We ran MACE-MPA-0+D3(BJ) (machine-learned potential) on CaO and found that its volume is 14 Å^3/atom. Measurements on it find a volume of 13.92 Å³/atom (298 K, diffraction).